## aluminum (Al)
r²SCAN results
V/N: 15.9 A^3/atom
experiment: volume = 16.41 Å³/atom (diffraction)

## gallium arsenide (GaAs), -4.5% uniaxial strain along [111]
GFN1-xTB (tight binding) results
remark: without LO-TO splitting
ω_max(Γ): 236 cm-1
experiment: unstrained GaAs (F-43m): highest zone-centre phonon = 268.2 cm⁻¹ (far-infrared ellipsometry)

## Be3Cd2S7Zn2 (R3m, no. 160)
MACE-MPA-0+D3(BJ) (machine-learned potential) results
bulk modulus K: 78 GPa

## KO6ScSn2 (Pmm2, no. 25), -0.75% biaxial strain in the (010) plane
PBE results
V/N: 13.9 A^3/atom

## CuMnN2Tl (P-4m2, no. 115)
LDA results
remark: doubtful
V/N: 14.6 A^3/atom

## Cu4VO4 (P-1)
r²SCAN results
largest on-site spin moment: 1.050 Bohr magnetons

## cadmium sulfide (CdS) (P-6m2, no. 187)
LDA (VWN) results
remark: doubtful: it includes the strain energy of another functional's geometry
E − EZB: 294.5 meV/atom

## YAl3O6 (C2/m), -2.4% biaxial strain in the (001) plane
GLLB-SC results
electron effective mass m*: 0.46 m₀

## BaO6Ru2Sr (Amm2, no. 38)
SevenNet-0 (machine-learned potential) results
polycrystalline shear modulus in the Voigt-Reuss-Hill approximation: 54.74 GPa
polycrystalline Young's modulus (Hill): 144.7 GPa
VRH Poisson's ratio: 0.322
longitudinal acoustic velocity (polycrystalline average): 5.620 km s⁻¹
polycrystalline transverse sound velocity: 2.879 km s⁻¹
elastic-constant Debye temperature TD: 406.8 K

## AlInN3Sc (Cm, no. 8), -3.6% biaxial strain in the (001) plane
PBEsol results
V/N: 12.7 A^3/atom

## AsFPt, two-dimensional (2D) nanosheet, +3% uniaxial strain in its plane, at right angles to a shortest lattice vector
PET-OMat-S (machine-learned potential) results
strain energy Es: 3.420 meV/atom
σ2D (uniaxial, tensile positive): 1.090 N/m

## Ta2NbN3 (P-6m2)
PET-MAD-S 1.6 (machine-learned potential) results
V/N: 10.8 A^3/atom

## NiCuIn (P3m1), at 10 GPa
RPBE results
theoretical band gap: 0.00 eV

## BAlN2 (P3m1)
LDA results
theoretical density: 3.403 g/cm^3
mean nearest-neighbour (NN) spacing: 1.648 Å
a-axis length: 2.824 Å
c lattice constant: 9.302 Å
mean B-site bond distance (CN = 4): 1.665 Å

## Fe3MnNi12 (P4/mmm, no. 123), +1.6% biaxial strain in the (001) plane
PBEsol results
a-axis length: 3.551 Å
c lattice constant: 13.72 Å
theoretical density: 8.893 g/cm^3
mean nearest-neighbour (NN) spacing: 2.459 Å
shortest Ni–neighbor distance in the first coordination shell: 2.446 Å
maximum first-shell bond length around nickel: 2.511 Å

## AgHgSbS3 (Cc)
PET-OMAD-S (machine-learned potential) results
remark: without LO-TO splitting
ω_max(Γ): 314 cm-1

## Ge2O3Sn (P4/mmm, no. 123)
r²SCAN results
V/N: 13.6 A^3/atom

## HfLaNaO6Sn (F-43m, no. 216)
PBE results
formation enthalpy: -2.62 eV atom⁻¹

## CoPd2Ni3 (C2)
EAM (force field) results
lowest ω_opt(Γ) (< 0 if imaginary): 83.83 cm-1

## barium titanate (BaTiO3) (Cmcm, no. 63), at 4 GPa
PBEsol+U results
remark: doubtful: it includes the strain energy of another functional's geometry
enthalpy relative to the Pm-3m phase: 239.3 meV/atom

## B2CoFe (I-4m2, no. 119)
PBEsol results
V/N: 7.7 A^3/atom

## Mo2W (Fmmm, no. 69), +1% uniaxial strain along [010]
MACE-MPA-0 (machine-learned potential) results
strain energy Es: 1.530 meV/atom
uniaxial stress (+ tensile, − compressive): 3.090 GPa

## FH2La (P6/mmm, no. 191), -1% uniaxial strain along [11-20]
r²SCAN results
lowest ω_opt(Γ) (< 0 if imaginary): 58.95 cm-1
⟨ε∞⟩: 3.566

## monoclinic hafnium oxide, -1.5% biaxial strain in the (100) plane, other dimensions held
PBEsol results
strain energy Es: 7.831 meV/atom
mean in-plane stress σ∥ (positive = tensile): -7.538 GPa